## Fe5Si (space group P-3m1, #164)
GGA-PBEsol results
unit cell dimension a: 3.926 Å
cell length c: 4.810 Å
mass density: 7.948 g/cc
mean nearest-neighbour distance: 2.402 Å
minimum first-shell distance around Fe: 2.400 Å
largest Fe–ligand distance in the first coordination shell: 2.406 Å

## HfNi4S4 (space group I-42m), +0.5% biaxial strain in the (110) plane
r²SCAN results
unit cell dimension a: 5.326 Å
cell length c: 10.47 Å
mass density: 6.058 g/cc
mean nearest-neighbour distance: 2.224 Å
minimum first-shell distance around Hf: 2.392 Å
largest Hf–ligand distance in the first coordination shell: 2.684 Å

## Sc2Sb2Se3Te3 (space group Pm)
r2SCAN+D3(BJ) results
unit cell dimension a: 7.010 Å
b-axis lattice constant: 4.047 Å
cell length c: 10.28 Å
mass density: 5.594 g/cc
mean nearest-neighbour distance: 2.745 Å
β angle of the conventional unit cell: 104.0 °

## In5GaAs3Sb3 (space group P3m1, #156)
r²SCAN results
unit cell dimension a: 4.432 Å
cell length c: 21.77 Å
mass density: 5.532 g/cc
mean nearest-neighbour distance: 2.673 Å

## CsScH2P2O8 (space group P21/c), +1.5% uniaxial strain along [100]
r²SCAN results
unit cell dimension a: 5.455 Å
b-axis lattice constant: 9.151 Å
cell length c: 14.64 Å
mass density: 3.371 g/cc
mean nearest-neighbour distance: 1.518 Å
minimum first-shell distance around P: 1.516 Å
observed: CsScH2P2O8 (P21/c): a = 5.364, b = 9.16, c = 14.705 Å (single crystal, 295 K, single-crystal X-ray diffraction, on the paper's own axes)

## C12H8AgN5O3 (space group C2, #5)
r2SCAN+D3(BJ) results
unit cell dimension a: 27.10 Å
b-axis lattice constant: 6.402 Å
cell length c: 3.569 Å
mass density: 2.032 g/cc
mean nearest-neighbour distance: 1.193 Å
β angle of the conventional unit cell: 93.73 °

## Ag5Sn2 (space group P-1, #2), (010) biaxial strain, ε = +1.6%
r²SCAN results
unit cell dimension a: 5.211 Å
b-axis lattice constant: 5.056 Å
cell length c: 5.521 Å
mass density: 9.365 g/cc
mean nearest-neighbour distance: 2.895 Å
minimum first-shell distance around Ag: 2.887 Å

## h-zirconium ruthenium phosphide (space group P-62m, #189)
r²SCAN results
unit cell dimension a: 6.448 Å
cell length c: 3.806 Å
mass density: 8.116 g/cc
mean nearest-neighbour distance: 2.545 Å
minimum first-shell distance around Ru: 2.472 Å
largest Ru–ligand distance in the first coordination shell: 3.013 Å
observed: a = 6.459, c = 3.778 Å (Fe2P type, 298 K)

## cubic barium ruthenate, under 12 GPa
r²SCAN results
unit cell dimension a: 3.942 Å
mass density: 7.763 g/cc
mean nearest-neighbour distance: 2.134 Å
Ru-site bond length averaged over the 6 nearest neighbours: 1.971 Å
observed: BaRuO3 (Pm-3m) at ambient pressure: a = 4.006 Å (powder X-ray diffraction)

## C20H12N4NiS8 (space group P-1), at 2 GPa
rVV10 results
unit cell dimension a: 5.611 Å
b-axis lattice constant: 7.303 Å
cell length c: 12.95 Å
mass density: 2.041 g/cc
mean nearest-neighbour distance: 1.307 Å
minimum first-shell distance around C: 1.091 Å

## RhPt5 (space group P4/mmm, #123)
r²SCAN results
unit cell dimension a: 2.768 Å
cell length c: 11.80 Å
mass density: 19.80 g/cc
mean nearest-neighbour distance: 2.746 Å
minimum first-shell distance around Pt: 2.723 Å
largest Pt–ligand distance in the first coordination shell: 2.802 Å

## Ag2ZnSiSe2Te2 (space group C2)
r²SCAN results
unit cell dimension a: 13.93 Å
b-axis lattice constant: 5.828 Å
cell length c: 5.787 Å
mass density: 5.581 g/cc
mean nearest-neighbour distance: 2.476 Å
β angle of the conventional unit cell: 113.8 °

## VReSe2Te2 (space group P-6m2, #187)
rev-vdW-DF2 results
unit cell dimension a: 3.480 Å
cell length c: 13.06 Å
mass density: 7.878 g/cc
mean nearest-neighbour distance: 2.609 Å

## Mn2Rh3Sb (space group P-3m1), -3% biaxial strain in the (0001) plane
GGA-PBEsol results
unit cell dimension a: 4.211 Å
cell length c: 5.517 Å
mass density: 10.59 g/cc
mean nearest-neighbour distance: 2.593 Å
minimum first-shell distance around Mn: 2.581 Å
largest Mn–ligand distance in the first coordination shell: 3.080 Å

## wurtzite zinc selenide, uniaxial strain ∥ [11-20]: -1.5%
HSE results
unit cell dimension a: 4.029 Å
cell length c: 6.622 Å
mass density: 5.205 g/cc
mean nearest-neighbour distance: 2.459 Å
minimum first-shell distance around Se: 2.459 Å
largest Se–ligand distance in the first coordination shell: 2.471 Å
observed: unstrained ZnSe (wurtzite, P63mc): a = 3.98, c = 6.53 Å, density 5.26 g/cm³ (300 K)

## MnPd4 (space group P-1, #2), uniaxial strain ∥ [010]: -0.5%
r²SCAN results
unit cell dimension a: 3.945 Å
b-axis lattice constant: 4.752 Å
cell length c: 4.790 Å
mass density: 10.69 g/cc
mean nearest-neighbour distance: 2.742 Å
minimum first-shell distance around Pd: 2.741 Å

## Y3TiCo8 (space group R3m), at 2.5 GPa
r²SCAN results
remark: doubtful
unit cell dimension a: 4.968 Å
cell length c: 24.19 Å
mass density: 7.571 g/cc
mean nearest-neighbour distance: 2.580 Å
minimum first-shell distance around Ti: 2.809 Å
largest Ti–ligand distance in the first coordination shell: 3.023 Å

## Mo4Ru6CoNi (space group Cm, #8)
r²SCAN results
unit cell dimension a: 26.12 Å
b-axis lattice constant: 2.721 Å
cell length c: 4.711 Å
mass density: 11.17 g/cc
mean nearest-neighbour distance: 2.618 Å
β angle of the conventional unit cell: 100.4 °

## Li2YbLuF8 (space group I-4, #82)
GGA-PBEsol results
unit cell dimension a: 5.109 Å
cell length c: 10.45 Å
mass density: 6.260 g/cc
mean nearest-neighbour distance: 1.938 Å

## SnSb3 (space group R-3m, #166)
r²SCAN results
unit cell dimension a: 8.619 Å
cell length c: 11.45 Å
mass density: 6.549 g/cc
mean nearest-neighbour distance: 2.902 Å
minimum first-shell distance around Sn: 2.983 Å
largest Sn–ligand distance in the first coordination shell: 3.316 Å

## Cu4Cd2Ge2SeSTe6 (space group Cm, #8)
GGA-PBEsol results
unit cell dimension a: 11.57 Å
b-axis lattice constant: 8.485 Å
cell length c: 8.478 Å
mass density: 5.986 g/cc
mean nearest-neighbour distance: 2.451 Å
β angle of the conventional unit cell: 90.74 °

## C22H4F8O2 (space group P-1, #2)
r2SCAN+D3(BJ) results
unit cell dimension a: 4.909 Å
cell length c: 14.54 Å
mass density: 1.987 g/cc
mean nearest-neighbour distance: 1.277 Å
minimum first-shell distance around H: 1.080 Å
largest H–ligand distance in the first coordination shell: 1.084 Å
observed: a = 4.894, b = 5.627, c = 14.684 Å (single crystal, 296 K, single-crystal X-ray diffraction, on the paper's own axes)

## Pb3Hg2Se2Te3 (space group Immm)
r²SCAN results
unit cell dimension a: 4.322 Å
b-axis lattice constant: 6.465 Å
cell length c: 21.75 Å
mass density: 8.543 g/cc
mean nearest-neighbour distance: 2.986 Å

## Os3O6Br5Cl (space group Fmm2, #42), uniaxial strain ∥ [100]: -1%
r2SCAN+D3(BJ) results
unit cell dimension a: 5.194 Å
b-axis lattice constant: 15.83 Å
cell length c: 14.88 Å
mass density: 5.981 g/cc
mean nearest-neighbour distance: 2.099 Å
minimum first-shell distance around O: 1.850 Å

## PdNi2B (space group Cmcm, #63), (001) biaxial strain, ε = +0.5%
r²SCAN results
unit cell dimension a: 2.980 Å
b-axis lattice constant: 8.361 Å
cell length c: 6.624 Å
mass density: 9.441 g/cc
mean nearest-neighbour distance: 2.097 Å
minimum first-shell distance around Pd: 2.277 Å

## MgCdS2 (space group P4/mmm), at 12 GPa
HSE results
unit cell dimension a: 3.636 Å
cell length c: 5.146 Å
mass density: 4.902 g/cc
mean nearest-neighbour distance: 2.571 Å
minimum first-shell distance around Mg: 2.571 Å
largest Mg–ligand distance in the first coordination shell: 2.573 Å

## C3H5N9 (space group P-1, #2), under 4.5 GPa
r2SCAN+D3(BJ) results
unit cell dimension a: 4.747 Å
b-axis lattice constant: 5.656 Å
cell length c: 10.98 Å
mass density: 2.027 g/cc
mean nearest-neighbour distance: 1.189 Å
minimum first-shell distance around H: 1.015 Å

## FeSi (space group Pm-3m)
r²SCAN results
unit cell dimension a: 2.726 Å
mass density: 6.877 g/cc
mean nearest-neighbour distance: 2.361 Å
minimum first-shell distance around Fe: 2.361 Å
largest Fe–ligand distance in the first coordination shell: 2.361 Å
observed: FeSi (Pm-3m): a = 2.77 Å (film, X-ray diffraction); FeSi (fersilicite, P213): density 5.95 g/cm³

## ReRh5Ni2 (space group I4/mmm), at 16 GPa
GGA-PBEsol results
unit cell dimension a: 3.728 Å
cell length c: 14.14 Å
mass density: 13.83 g/cc
mean nearest-neighbour distance: 2.533 Å
minimum first-shell distance around Re: 2.609 Å
largest Re–ligand distance in the first coordination shell: 2.636 Å

## chalcopyrite silver gallium sulfide, (110) biaxial strain, ε = -1.6%
HSE results
unit cell dimension a: 5.762 Å
cell length c: 10.29 Å
mass density: 4.704 g/cc
mean nearest-neighbour distance: 2.342 Å
minimum first-shell distance around S: 2.275 Å
largest S–ligand distance in the first coordination shell: 2.564 Å
observed: unstrained AgGaS2 (chalcopyrite, I-42d): a = 5.755, c = 10.28 Å (298 K), density 4.72 g/cm³ (X-ray)

## Bi2Si3O9 (space group P6_3/m, #176)
r²SCAN results
unit cell dimension a: 6.835 Å
cell length c: 9.519 Å
mass density: 5.572 g/cc
mean nearest-neighbour distance: 1.696 Å
minimum first-shell distance around Bi: 2.156 Å
largest Bi–ligand distance in the first coordination shell: 2.156 Å

## NbPtS2Se2 (space group Pm, #6), under 3 GPa
r2SCAN+D3(BJ) results
unit cell dimension a: 5.621 Å
b-axis lattice constant: 3.485 Å
cell length c: 5.878 Å
mass density: 7.357 g/cc
mean nearest-neighbour distance: 2.449 Å
minimum first-shell distance around Pt: 2.393 Å